Simulation summary

When HfSb2 (space group I4/mcm) is calculated with LAK, the formation energy is -0.3 eV/atom.
When Sr₂FeTaO₆ (space group Fm3̄m, cubic) is calculated with SCAN (remark: not the ground state), the theoretical band gap is 0.9 eV. Measurements on Sr2FeTaO6 (alloy, Pnma) find a band gap of 2.08 eV (nanostructure, diffuse reflectance).
When Zr3CdC (space group Pm-3m) (on the lattice of Zr3InC) is calculated with HSE03, the density of states within about 0.2 eV of the Fermi level is 0.449 states/eV per atom.
When ZnCo3Ge2 (space group P6/mmm) is calculated with DFT (PBEsol) (remark: without LO-TO splitting), the highest zone-center phonon is 333 cm-1.